crystal & space group & case & method & remark & result & experiment \\
\hline
Zr2S2SeTe & P3m1 & - & rVV10 & - & formation energy -1.38 eV/atom & - \\
Y3Zn2Ga & P4/mmm & - & LDA & - & lowest optical phonon at the zone centre (negative if imaginary) 80.37 cm⁻¹ & - \\
anatase HfO2 & I41/amd & at 12 GPa & optB88-vdW & - & volume 13.3 Å³/atom & HfO2 (P21/c) at ambient pressure: volume 11.53 Å³/atom (diffraction) \\
CsScGeBr6 & P312 & - & PBEsol & doubtful & hole mass (harmonic mean over directions) 5.819 m_e & - \\